{"compound": "ScBiFe2O6", "space_group": "R3", "system": "at 3 GPa", "method": "PET-OMat-S (machine-learned potential)", "volume [Å³ per atom]": 11.8}
{"compound": "Pb5CdTe6", "space_group": "C2/m", "system": "+4.5% uniaxial strain along [010]", "method": "LAK", "volume [Å³ per atom]": 37.7}
{"compound": "Pb", "space_group": "Im-3m", "experiment": "Pb (Fm-3m): volume = 30.33 Å³/atom (diffraction)", "method": "DFT-r2SCAN", "volume [Å³ per atom]": 30.7}
{"compound": "2H-CdI2", "experiment": "CdI2 (P3m1): volume = 35.47 Å³/atom (diffraction)", "method": "DFT (LDA)", "volume [Å³ per atom]": 33.6}